DFT results

Sr2HgGe [P4/mmm], P4/mmm order with 33% unlike pairs by DFT-PBEsol → volume per atom 28.8 Å³ per atom
La2Pd4Al3Si [P-4m2] by DFT-PBEsol → incompressibility 112 GPa
ordered Hf0.25Ti0.75Ge [Pmmm] by DFT (r2SCAN) → volume per atom 16.7 Å³ per atom
cubic potassium manganese chloride, under 1 GPa pressure by hybrid DFT (HSE06) → hole conductivity effective mass (directional harmonic mean) 1.055 mₑ, largest local spin magnetic moment μ_spin 4.552 μB; vs expt.: KMnCl3 (orthorhombic, Pnma) at ambient pressure: ordered moment 3.78 μB (for Mn, 1.4 K)
TiCo3 [Fm-3m] by DFT-PBEsol → magnetization M 0.74 Bohr magnetons per atom
Hg4Zn2Se5Te [P3m1] by PET-MAD-S 1.6 (machine-learned potential) → GH 16.44 GPa, VRH-averaged elastic modulus E 44.27 GPa, elastic stiffness constant C11 66.06 GPa, elastic stiffness constant C12 37.07 GPa, elastic stiffness constant C13 34.32 GPa, elastic stiffness constant C33 93.78 GPa
CsLiZnTe2 [I-4m2] by EV93 → hole conductivity effective mass (directional harmonic mean) 0.534 mₑ
CuBC4N4 (copper(I) tetracyanoborate) [P-43m], -1% biaxial strain parallel to (110) by DFT-PBEsol → calculated direct band gap 3.428 eV
Lu8O8H7F [R3m], under 20 GPa pressure by DFT-PBEsol → calculated energy band gap 2.77 eV
In2Ga2PSb3 [P3m1], under 2 GPa pressure by PET-OMAD-S (machine-learned potential) → volume per atom 28.2 Å³ per atom
Ni2Pd8Ga [C2/m], FM spin arrangement by DFT (LDA) → calculated energy band gap 0.00 eV
Ni2In-type barium fluoride by hybrid DFT (HSE06) → calculated direct band gap 8.182 eV, hole conductivity effective mass (directional harmonic mean) 2.343 mₑ, optical transition energy (median) 15.26 eV; vs expt.: BaF2 (Fm-3m): smallest direct gap 11.0 eV (far-UV reflectance)